hybrid DFT (HSE06) predicts that tetragonal Fe2LaC2 in I4/mmm (under biaxial strain of +3% in the (001) plane) has a theoretical band-gap energy of 0.00 eV.
hybrid DFT (HSE06) gives orthorhombic LaGeN2F in Cmcm a theoretical band-gap energy of 2.61 eV.
r2SCAN+SOC gives trigonal Pb4SSeTe2 in P3m1 a theoretical band-gap energy of 0.47 eV.
HSE06+D3(BJ) gives monoclinic Sb4Se4TeS in P2/m (under biaxial strain of -0.5% in the (001) plane) a theoretical band-gap energy of 0.16 eV.
rev-vdW-DF2 predicts that hexagonal BiAgCd in P6_3mc has a theoretical band-gap energy of 0.00 eV.
hybrid DFT (HSE06) predicts that tetragonal CuZnSrGe2 in I-4m2 has a theoretical band-gap energy of 0.00 eV.
rSCAN predicts that monoclinic AgLaCaTe3 in P2_1/m has a theoretical band-gap energy of 1.01 eV.
hybrid DFT (HSE06) gives tetragonal TcRb2CsO4 in I-4 a theoretical band-gap energy of 2.21 eV.
HISS predicts that orthorhombic zinc silicon nitride in Pna2_1 (+1% biaxial strain parallel to (001), zero out-of-plane strain) has a theoretical band-gap energy of 5.58 eV.
DFT (PBEsol) gives rhombohedral Al2InSc2N5 in R-3m (under biaxial strain of -3.6% in the (0001) plane) a theoretical band-gap energy of 0.44 eV.
DFT (LDA) predicts that monoclinic TaB3 in C2/m (lattice fixed to that of VB3) has a theoretical band-gap energy of 0.00 eV.
hybrid DFT (HSE06) predicts that cubic molybdenum mononitride in Pm-3m has a theoretical band-gap energy of 0.00 eV. When MoN (P63mc) is measured, the band gap is 0 eV (a metal, no gap).